DFT results

SevenNet-0 (machine-learned potential) predicts that Nb2CrSe4 (C2/m) (+2% uniaxial strain along [100]) has an energy relative to the unstrained cell of 1.937 meV/atom and a uniaxial stress, positive in tension of 1.669 GPa. PBEsol+D3(BJ) predicts that In2AuSb2 (Aea2) (remark: doubtful) has a density of states within about 0.2 eV of the Fermi level of 0.443 states/eV per atom. SevenNet-0 (machine-learned potential) predicts that LuSc3Ga2Al2O12 (R3) (+1.2% uniaxial strain along [0001]) has a lowest optical phonon at the zone centre (negative if imaginary) of 113.3 cm⁻¹. DFT-r2SCAN predicts that Cd2SnMgO4 (P4mm) (at 5 GPa) has a volume of 13 Å³ per atom. DFT (LDA) predicts that AlYN2 (I41/amd) has a theoretical smallest direct gap of 0.997 eV. PET-OMAD-S (machine-learned potential) gives WAlCAs (P3m1) (remark: without LO-TO splitting) a top optical phonon of 592 cm⁻¹. GFN1-xTB (tight binding) gives ordered Si0.875Ge0.125 (P-43m) (+2.4% biaxial (001) strain at constant perpendicular cell length) an energy relative to the unstrained cell of 13.48 meV/atom and a mean in-plane stress, positive in tension of 3.714 GPa. Stillinger-Weber (force field) predicts that ordered HgS0.875Se0.125 (P3m1) has a lowest optical phonon at the zone centre (negative if imaginary) of 19.66 cm⁻¹. PET-OMat-S (machine-learned potential) predicts that VW2NbSi5 (Cm) has an energy of formation of -0.3 eV per atom. WC gives TaTi (R-3m) a theoretical band gap of 0.0 eV. rev-vdW-DF2 gives ReNbS2Se2 (P-6m2) (+1% axial strain in the [1-100] direction) a volume of 20 Å³ per atom. Experimentally, Ni0.75Pd0.25 (alloy, Fm-3m) has a saturation moment per atom of 0.59 μB. DFT-PBE predicts that L12 Ni3Pd (Pm-3m) has a net moment of 0.6 μB per atom. Measurements on HfO2 (PbCl2 type, Pnma) find a bulk modulus of 340 GPa. DFT (LDA) gives c-HfO2 a bulk modulus of 290 GPa. PET-OMAD-S (machine-learned potential) gives TiW2HfO8 (Cmm2) (biaxially strained by +1.5% in the (001) plane) an energy relative to the unstrained cell of 5.637 meV/atom and a mean in-plane stress, positive in tension of 5.468 GPa. DFT-PBEsol predicts that NiPt2TiSi4 (Pm) (biaxially strained by -1% in the (010) plane) has a lattice constant a of 5.410 Å, a lattice constant b of 3.527 Å, a lattice constant c of 5.980 Å, a density of 8.863 g/cm³, a mean distance to the nearest neighbour of 2.393 Å and a shortest distance from Ni to its first shell of neighbours of 2.341 Å. PBE+D3(BJ) predicts that Cu2AuAgLa4Se8 (P2) has a theoretical band gap of 1.0 eV. rSCAN predicts that GdO2 (Fm-3m) (P = 4 GPa) has a volume of 13 Å³ per atom. optB86b-vdW predicts that AlFe2Mo (I4/mmm) has an energy of formation of -0.2 eV per atom. Experimentally, TiC (Fm-3m) has a volume of 10.13 Å³/atom (diffraction). GFN1-xTB (tight binding) predicts that TiC (P3m1) (remark: doubtful: it relaxed to a cell whose proportions differ from the given one's by over 8%) has a volume of 13 Å³ per atom. Experiment gives SiC (F-43m) a formation enthalpy of -65.3 kJ/mol (cubic, beta, 298.15 K). DFT (LDA) predicts that zinc-blende SiC (remark: doubtful: it includes the strain energy of another functional's geometry) has an energy of formation of -0.3 eV per atom. MACE-MPA-0 (machine-learned potential) predicts that GaAlGd2O6 (Cm) has a volume of 13 Å³ per atom. DFT-r2SCAN predicts that OsO3 (Pm-3m) has a bulk modulus of 257 GPa. When CdS (F-43m) is measured, the volume is 24.81 Å³/atom (diffraction). DFT-PBEsol predicts that rock-salt CdS (Fm-3m) has a volume of 20 Å³ per atom. DFT-PBEsol predicts that NbTi2ZrN4 (Cmmm) has a lattice constant a of 6.150 Å, a lattice constant b of 8.686 Å, a lattice constant c of 3.078 Å, a density of 6.783 g/cm³ and a mean distance to the nearest neighbour of 2.163 Å.